hafnium titanium carbide (HfTiC) in P6<sub>3</sub>/mmc by GGA-PBEsol -> shear modulus G 96 GPa, elastic modulus (E) 237 GPa
(001)-oriented LiOH·H<sub>2</sub>O surface in Ama2 by r2SCAN+rVV10 -> γ<sub>surf</sub> 0.51 J m⁻²
Li-Ru compound Li<sub>3</sub>Ru<sub>17</sub> in P-6m2 by r²SCAN -> volume per atom 13.9 Å³ per atom
Al<sub>5</sub>Si<sub>18</sub>C<sub>20</sub>PN<sub>4</sub> in P1 by HSEsol -> formation enthalpy -0.48 eV atom⁻¹
rubidium scandium titanium nitride (RbSc<sub>2</sub>Ti<sub>3</sub>N<sub>6</sub>) in P3m1 by r²SCAN -> shear modulus G 118 GPa, elastic modulus (E) 293 GPa
nickel tin fluoride (NiSnF<sub>6</sub>) in R-3 by r²SCAN -> volume per atom 12.9 Å³ per atom [lab value: volume 13.18 Å³/atom (diffraction)]
WLi<sub>2</sub>O<sub>4</sub>-II by r²SCAN -> volume per atom 10.7 Å³ per atom [lab value: volume 10.73 Å³/atom (diffraction)]
GaCdHgAgS<sub>4</sub> in Pc by r²SCAN -> ionisation energy of a hydrogen-like donor 15.5 meV, effective Bohr radius of a hydrogenic donor 40.5 Å, static dielectric constant for point-charge screening 11.5
thallium telluride (TlTe<sub>2</sub>) in I4/mcm, (001) face, slab: large by r²SCAN -> COOH adsorption energy (r2SCAN) -0.50 eV, HCOO adsorption energy (r2SCAN) -0.60 eV, r²SCAN relative adsorption energy ΔΔE_ads(COOH − HCOO) 0.1 eV
bismuth zirconium oxide (BiZr<sub>31</sub>O<sub>64</sub>) in Amm2 by r²SCAN -> net spin moment 0.00 μB/atom
InGaN2 in P-421m by r²SCAN -> shear modulus G 77 GPa, elastic modulus (E) 200 GPa
Ir-Cu-Sn compound Ir<sub>3</sub>CuSn<sub>4</sub> in Pmn2<sub>1</sub> by r²SCAN -> formation enthalpy -0.20 eV atom⁻¹